Calculated properties

formula	space group	system	functional	remark	result	lab value
TaPbSe$_{2}$	P-6m2	substitutional tungsten impurity at the tantalum site, 25% W substitution	r2SCAN meta-GGA	-	unit-cell edge length a 3.443 Å; c 9.434 Å; mean distance between the dopant and its 6 nearest neighbours 2.560 Å; change in average atomic volume -1.095 %	-
LaZn$_{2}$ (110) surface	Imma	slab thickness = 3.9 Å	DFT (PBEsol)	-	work function 3.05 eV	-
SrAg2	Imma	(110) surface, 10.1 Å film	r2SCAN meta-GGA	doubtful: it includes the strain energy of another functional's geometry	surface energy γ 0.82 J/m2	-
Mg$_{5}$Zn$_{2}$O$_{7}$	R-3m	-	DFT (PBEsol)	-	computed largest eigenvalue gap in the neighborhood of the Fermi level 3.154 eV; computed HOMO-LUMO gap 3.154 eV	-
Al$_{2}$PAs	R3m	-	DFT-LDA	-	one-third of the trace of the high-frequency dielectric tensor 9.038; direction-averaged n(0) 3.006; birefringence Δn (n$_{e}$ − n$_{o}$) 0.000	-
SiGe	P3m1	substitutional bismuth impurity at the germanium site (next to 4 Si), sublattice concentration 1/16	DFT (PBE)	-	substitutional energy 1.44 eV	-
HfP	Fm-3m	(001) surface, 10.5 Å film	DFT (PBE)	-	work function 3.63 eV	-
RuFe2Ni	P4/mmm	(110) surface, 8.4 Å film	DFT (PBE)	-	work function 4.74 eV	-
rutile tin(IV) oxide (100) surface	P4$_{2}$/mnm	slab thickness = 9.7 Å	HSE06@PBE	-	ionisation energy 9.42 eV	SnO2 (rutile, P42/mnm): ionisation energy = 8.5 eV
m-zirconium(IV) oxide (010) surface	-	slab thickness = 5.2 Å	RPBE	-	ionisation energy 3.48 eV	-
Ga$_{2}$S$_{2}$Te	I4$_{1}$md	neutral gallium vacancy, 30-site supercell	vdW-DF-cx	doubtful: the moment doesn't fit the electron count, so bands are partly filled on this k-mesh	computed largest eigenvalue gap in the neighborhood of the Fermi level 1.377 eV; computed HOMO-LUMO gap 0.000 eV	-
IrAuAg$_{2}$	Pmm2	neutral iridium vacancy, 32-site supercell	DFT (PBE)	-	electronic DOS in a window of about ±0.4 eV centered on the Fermi energy 0.658 states/eV per atom	-
GeSiO$_{4}$ (110) surface	C222$_{1}$	slab thickness = 10.0 Å	revTPSS	-	E$_{vac}$ − E$_{CBM}$ 4.13 eV	-
BiPd	P63/mmc	(11-20) surface, 8.5 Å film	DFT (PBEsol)	-	work function 4.37 eV	-
iridium	-	neutral oxygen in an interstitial position, 27-site supercell	DFT (PBEsol)	-	displacement d$_{max}$ of the most displaced host atom 0.236 Å	-
HfTiNbN3	I4mm	(110) surface, 6.6 Å film	DFT (PBEsol)	-	electronic DOS in a window of about ±0.2 eV centered on the Fermi energy 0.456 states/eV per atom	-